Calculations on BaLaCu2Sn2 in P-3m1 with PBEsol yield an energy of formation of -0.5 eV/atom.
With PET-OMat-S (machine-learned potential), we obtain for ZrPd6In intermetallic in P4/mmm a shear modulus (Hill average) of 62.03 GPa, a Young's modulus (Hill average) of 163.6 GPa, an elastic constant C11 of 211.5 GPa, an elastic constant C12 of 117.2 GPa, an elastic constant C13 of 125.1 GPa and an elastic constant C33 of 197.2 GPa.
Calculations on Ta2AlC MAX phase in P63/mmc (-3% biaxial strain in the (11-20) plane) with PET-MAD-S 1.6 (machine-learned potential) yield an energy relative to the unstrained cell of 24.47 meV/atom and a mean in-plane stress, positive in tension of -9.926 GPa.
Calculations on BeCaSnSiP4 in I-4 with GLLB-SC yield a hole mass (harmonic mean over directions) of 0.606 m_e.
Calculations on MgTiIrGa intermetallic in F-43m (-1% uniaxial strain along [111]) with PBEsol on HSE06 bands with spin–orbit coupling yield a hole mobility at 300 K (mean over directions) of 89.63 cm²/(V s), a hole mobility at 300 K (along the stress) of 100.1 cm²/(V s) and a hole mobility at 300 K (across the stress, on average) of 84.38 cm²/(V s).
With LDA, we obtain for rutile-type RuO2 a volume of 10 Å³/atom. When it is measured, the volume is 10.45 Å³/atom (diffraction).
With SevenNet-l3i5+D3(BJ) (machine-learned potential), we obtain for SnKFI2 in P21/m (remark: doubtful: it relaxed to a cell whose proportions differ from the given one's by over 8%) an energy of formation of -1.7 eV/atom.
With HSE06, we obtain for YB2C2 in I4/mcm a density of states within about 0.2 eV of the Fermi level of 0.136 states/eV per atom.
Calculations on InAlN2 in P3m1 (at 6 GPa) with PBEsol yield a volume of 12 Å³/atom.
Calculations on Hf2Ru intermetallic in P-3m1 with MACE-MPA-0 (machine-learned potential) (remark: without LO-TO splitting) yield a top optical phonon of 148 cm-1.
With PET-MAD-S 1.6 (machine-learned potential), we obtain for BaRhCu2 intermetallic in R3m a lowest optical phonon at the zone centre (negative if imaginary) of 48.77 cm⁻¹.
Calculations on cesium lithium magnesium oxide (CsLiMgO2) in C2/m with GW (G0W0@HSE06) yield a calculated band gap of 5.9 eV.
With r²SCAN+D3(BJ)-ATM, we obtain for ZnHfPtPd intermetallic in F-43m an energy of formation of -0.8 eV/atom.
With HSE06, we obtain for Ga2In5P5As2 in R3m (-0.75% biaxial strain in the (0001) plane) (remark: without LO-TO splitting) a top optical phonon of 374 cm-1.
Calculations on rhombohedral Sb (+3.38% shear strain between [1-100] and [0001]) with LDA yield a density of states within about 0.2 eV of the Fermi level of 0.075 states/eV per atom, an energy relative to the unstrained cell of 3.950 meV/atom and a shear stress of 1.224 GPa.
Calculations on CdZn4Te5 in P3m1 (+2% biaxial strain in the (0001) plane, other dimensions held) with r2SCAN yield a lowest optical phonon at the zone centre (negative if imaginary) of 15.82 cm⁻¹, a mean electronic relative permittivity of 7.688 and a long-wavelength refractive index (mean over directions) of 2.773.
Calculations on Zn2CaSiGe in Cmcm with optB88-vdW yield a calculated band gap of 0.0 eV.
With r2SCAN, we obtain for aluminum niobium oxide (AlNbO4) in P2/c a calculated smallest direct gap of 3.826 eV.
With r2SCAN, we obtain for Na2K2SiO4 in C2/m (remark: doubtful) a mean electronic relative permittivity of 3.499 and a long-wavelength refractive index (mean over directions) of 1.871.
With r2SCAN, we obtain for CsGaS2 in R-3m (on the lattice of CsScS2) a calculated smallest direct gap of 1.817 eV.
Calculations on potassium indium hydride (K2InH5) in P4/mmm with r2SCAN yield an energy of formation of -0.1 eV/atom.
Calculations on Y2AgGa in P4/mmm with PBEsol yield an elastic constant C13 of 61.17 GPa, an elastic constant C33 of 108.0 GPa, an elastic constant C44 of 44.10 GPa, a Drude plasma energy (mean over directions) of 3.632 eV, a Drude plasma energy (in the basal plane) of 3.636 eV and a Drude plasma energy (along c) of 3.626 eV.
With LDA, we obtain for indium selenide (InSe) in C2/m a volume of 28 Å³/atom.
With rev-vdW-DF2, we obtain for TaGeAs in P3212 a transverse speed of sound in a polycrystal of 2.559 km/s and an elastic Debye temperature of 331.1 K.
Calculations on ScNi4Cu intermetallic in F-43m (at 4 GPa) with HSE06 (remark: without LO-TO splitting) yield a top optical phonon of 407 cm-1.
With optB88-vdW, we obtain for SbCu in P63/mmc a volume of 20 Å³/atom.
Calculations on aluminum selenide (Al2Se5) in I4/m with LDA yield an elastic constant C44 of 21.55 GPa, a highest zone-centre vibration of the computed cell of 404.8 cm⁻¹, a Poisson's ratio (Hill average) of 0.170, a longitudinal speed of sound in a polycrystal of 3.733 km/s, a transverse speed of sound in a polycrystal of 2.355 km/s and an elastic Debye temperature of 270.4 K.
Calculations on zinc rhodium fluoride (ZnRhF6) in R-3 with PBEsol yield a lowest optical phonon at the zone centre (negative if imaginary) of 126.7 cm⁻¹.
With r2SCAN, we obtain for In3Sc2Au2Zn intermetallic in P-4m2 a density of 9.354 g/cm³, a mean distance to the nearest neighbour of 2.956 Å, a lattice constant a of 4.418 Å, a lattice constant c of 8.129 Å and a mean distance from the In site to its 14 nearest neighbours of 3.206 Å.
With LDA, we obtain for HfSi2O6 in Cm a mean electron mass of 0.96 m_e.
With r²SCAN+D3(BJ), we obtain for Se2S in C2 (-0.5% biaxial strain in the (010) plane) (remark: doubtful: it relaxed to a cell whose proportions differ from the given one's by over 8%) a lowest optical phonon at the zone centre (negative if imaginary) of 110.4 cm⁻¹.
With PBEsol, we obtain for silver tin phosphide (AgSnP) in R3m a calculated band gap of 0.7 eV.